First-principles data

| Crystal | Space group | Theory | Remark | Result | observed |
|---|---|---|---|---|---|
| sillenite-type Bi12GeO20 | - | DFT (r2SCAN) | - | atomic volume 16.1 Å³/atom | volume 15.82 Å³/atom (diffraction) |
| cubic KTaO3 | - | revPBE | without LO-TO splitting | ω_max(Γ) 487 1/cm | highest zone-centre phonon 838 cm⁻¹ (cubic perovskite, 295 K, infrared reflectance) |
| BaV2O6·H2O | P2_12_12_1, orthorhombic | optB88-vdW | - | bulk modulus B 36 GPa | - |
| chalcopyrite AgGaS2 | I-42d, tetragonal | hybrid DFT (HSE06) | - | formation energy -0.64 eV atom⁻¹ | formation enthalpy -302.8 kJ/mol (298 K, EMF) |